First-principles data

Within r²SCAN, thortveitite-type Lu2Si2O7 is found to have a V/N of 12.5 Å³ per atom. When it is measured, the volume is 12.51 Å³/atom (293 K, diffraction).
The (10-11) surface of Pd3Te8 in R-3 (slab: large) was studied in RPBE, where its ΔE_ads(COOH) at the RPBE level equals 0.21 eV.
Within r²SCAN, a nitrogen interstitial (N_i) in monoclinic C5 Ta1 Ti5 in No. 12 is found to have a N–host binding energy for a single guest atom of 4.12 eV, a lattice volume expansion due to a single nitrogen interstitial of -0.7 Å^3 and a N-induced change in net cell magnetic moment (one atom added) of 0.00 Bohr magnetons.
the cubic Pr1 Sn3(1 1 1) surface in No. 221 was studied in r2SCAN+rVV10, where its work function Φ equals 3.91 eV.
orthorhombic Co1 Gd1 Mg2 in No. 63 was studied in r²SCAN, where its shear modulus μ equals 22 GPa and its Young's modulus equals 58 GPa.
the monoclinic N1 Sc4(2 4 -1) surface in No. 15 was studied in r²SCAN, where its work function Φ equals 3.06 eV.
Within r²SCAN, the cubic Cu2 Li1(2 1 0) surface in No. 227 is found to have a specific surface energy of 1.34 J/m2.
rhombohedral Mg1 Mn1 O3 in No. 148 was studied in r2SCAN+rVV10, where its enthalpy of formation equals -2.51 eV/atom.